Computed values

Q: What does DFT-PBEsol give for a (010)-oriented surface of SnGeSb2Te5 [Cm, No. 8] (12.2 Å film)?
A: The calculated minimum direct band gap is 0.428 eV.

Task: estimate the HSE03 result for a freestanding sheet of ZrSn2Se6 [C2/m, No. 12] (1 layer).
Answer: calculated minimum direct band gap 1.326 eV

When bulk SiO2 (P42/mnm) is measured, the optical gap is 8.75 eV (single crystal, 290 K, optical absorption threshold).
Q: What does BLYP+D3(BJ) give for a (010)-oriented surface of silica [Cc, No. 9] (4.4 Å film)?
A: The calculated minimum direct band gap is 5.689 eV.

In experiments on bulk Bi2Te2Se (kawazulite, rhombohedral tetradymite-type, R-3m), the band gap is 0.3 eV (single crystal, 295 K, infrared reflectance with Kramers-Kronig analysis).
Task: estimate the DFT-PBE result for a freestanding sheet of Bi2Te2Se [R-3m, No. 166] (2 layers).
Answer: calculated minimum direct band gap 0.547 eV